Computed values

With DFT-PBE, we obtain for CaMg2As2 in P-3m1 a mean atomic volume of 24 Å3/atom. As measured, it has a volume of 23.26 Å³/atom (diffraction). With DFT-PBEsol, we obtain for PdTe2 (palladium ditelluride) in P-3m1 (biaxially strained by +2.4% in the (0001) plane, cell otherwise fixed) a DOS near E_F (about ±0.2 eV) of 0.479 states/eV per atom, a mean magnitude of the group velocity on the Fermi surface of 6.295 10⁵ m/s, a free-carrier plasma energy averaged over all directions of 5.351 eV, a Drude plasma frequency for light polarized in the basal plane of 5.567 eV, a free-carrier plasma energy in the c direction of 4.889 eV and an orientation-averaged ρλ product of 13.94 10⁻¹⁶ Ω m². Experimentally, PdTe2 (P-3m1) has a plasma energy of 4.5 eV (roughly, in the basal plane, at a low temperature, from the optical conductivity's spectral weight, on a single crystal). Experimentally, unstrained PdTe2 (P-3m1) has a plasma energy of 4.5 eV (in the basal plane, 10 K, infrared reflectivity).